PBEsol+U predicts that Nd<sub>3</sub>BaN in Pm-3m has an electronic DOS in a window of about ±0.2 eV centered on the Fermi energy of 0.962 states/eV per atom, an electron spin polarization in an energy window around E<sub>F</sub> of 12.12 % and a largest on-site spin moment of 2.940 μB.

DFT-HSE06 gives CsKPdC<sub>2</sub> in P3m1 (on the lattice of RbKPdC2) an average nearest-neighbour interatomic distance of 2.143 angstrom and a Cs-site bond length averaged over the 12 nearest neighbours of 3.488 angstrom.

MACE-MPA-0 (machine-learned potential) predicts that Ba2C2Te in C2/m (remark: doubtful: it relaxed to a cell whose proportions differ from the given one's by over 8%) has a G<sub>VRH</sub> of 14.51 GPa, a Young's modulus (Voigt–Reuss–Hill average) of 38.53 GPa, a Poisson's ratio (Voigt–Reuss–Hill average) of 0.327, a longitudinal sound speed in the polycrystalline material of 3.518 km/s, a S-wave velocity of the polycrystalline material of 1.782 km/s and a Debye temperature (elastic) of 189.4 K.

DFT-PBEsol gives MgZn<sub>2</sub>SSe<sub>2</sub> in Cmc2<sub>1</sub> a B<sub>0</sub> of 62 GPa.

PET-OMat-S (machine-learned potential) gives ordered Zr<sub>0.25</sub>Ti<sub>0.75</sub>C in Pmmm a cell volume per atom of 11 A^3/atom.

Experiment gives CrCo2Al (Fm-3m) a band gap of 0 eV (L2_1, metallic, no gap). optB88-vdW predicts that full-Heusler CrCo<sub>2</sub>Al has a theoretical bandgap of 0.0 eV.

DFT-r2SCAN predicts that Sn4GeSeTe4 in R3m has a theoretical bandgap of 0.4 eV.

DFT (LDA) gives WCuNi<sub>2</sub> in I-4m2 a ΔH<sub>f</sub> of 0.1 eV per atom.

rev-vdW-DF2 predicts that IrO<sub>2</sub> in P4<sub>2</sub>/mnm has an electronic DOS in a window of about ±0.2 eV centered on the Fermi energy of 0.483 states/eV per atom.

r2SCAN+SOC gives ordered Ti<sub>2</sub>Mo<sub>0.5</sub>W<sub>0.5</sub>Al<sub>3</sub> in C2/m a cell volume per atom of 16 A^3/atom.

Experiment gives unstrained NbS2 (3-layer polytype, R3m) a highest zone-centre phonon of 450 cm⁻¹ (Raman spectroscopy). r2SCAN+D3(BJ) gives 2H-NbS<sub>2</sub> in P6<sub>3</sub>/mmc (+2% uniaxial strain along [11-20]) (remark: without LO-TO splitting) an ω<sub>max</sub>(Γ) of 402 cm^-1.

DFT-r2SCAN predicts that Ti2MoC2Si in P63mc has an electron-phonon resistivity at 300 K of 31 μΩ-cm.